Calculated properties

Q: What does EAM (force field) give for MgTaPd6 intermetallic in P4/mmm (remark: without LO-TO splitting)?
A: The highest phonon wavenumber at q = 0 (without LO–TO splitting) is 328 cm^-1.

Task: estimate the GGA-PBEsol result for CdPbSn2S3Se in Pm (on the lattice of PbGeSn2S3Se) (remark: without LO-TO splitting).
Answer: highest phonon wavenumber at q = 0 (without LO–TO splitting) 225 cm^-1

Q: What does GGA-PBEsol give for ilmenite-type CuVO3 in R-3 (remark: without LO-TO splitting)?
A: The highest phonon wavenumber at q = 0 (without LO–TO splitting) is 692 cm^-1.

Q: What does GGA-PBEsol give for Cs2K2OAt2 in I4/mmm (remark: without LO-TO splitting)?
A: The highest phonon wavenumber at q = 0 (without LO–TO splitting) is 261 cm^-1.

Task: estimate the HISS result for ordered Cd0.5Hg0.5S in R3m (at 6 GPa) (remark: without LO-TO splitting).
Answer: highest phonon wavenumber at q = 0 (without LO–TO splitting) 341 cm^-1

Q: What does GGA-PBEsol give for the calcium gold oxide CaAuO2 in C2/m (remark: without LO-TO splitting)?
A: The highest phonon wavenumber at q = 0 (without LO–TO splitting) is 590 cm^-1.

In experiments on unstrained InNbO4 (P2/c), the highest zone-centre phonon is 817 cm⁻¹ (powder, Raman spectroscopy).
Task: estimate the r2SCAN+D3(BJ) result for InNbO4 in Pnc2 (+1.2% biaxial strain in the (001) plane) (remark: without LO-TO splitting).
Answer: highest phonon wavenumber at q = 0 (without LO–TO splitting) 831 cm^-1

Q: What does r2SCAN+D3(BJ) give for Mg3Te2Se in Immm (remark: without LO-TO splitting)?
A: The highest phonon wavenumber at q = 0 (without LO–TO splitting) is 236 cm^-1.

Q: What does rVV10 give for the tin tungsten molybdenum sulfide SnWMoS6 in Cm (remark: without LO-TO splitting)?
A: The highest phonon wavenumber at q = 0 (without LO–TO splitting) is 398 cm^-1.

Experiment gives unstrained PbTe (Fm-3m) a highest zone-centre phonon of 31.69 cm⁻¹ (300 K, zone-centre TO phonon).
Q: What does GAM give for lead telluride (PbTe) in P6_3/mmc (-0.8% uniaxial strain along [11-20]) (remark: without LO-TO splitting)?
A: The highest phonon wavenumber at q = 0 (without LO–TO splitting) is 95 cm^-1.

Q: What does rev-vdW-DF2 give for TiNbAl intermetallic in P6_3/mmc (remark: without LO-TO splitting)?
A: The highest phonon wavenumber at q = 0 (without LO–TO splitting) is 349 cm^-1.

Measurements on CdS (F-43m) find a highest zone-centre phonon of 246 cm⁻¹ (film, 4.1 nm, 100 K, in situ resonant Raman).
Q: What does r²SCAN give for B1 cadmium sulfide (+1% biaxial strain in the (110) plane, other dimensions held) (remark: without LO-TO splitting)?
A: The highest phonon wavenumber at q = 0 (without LO–TO splitting) is 130 cm^-1.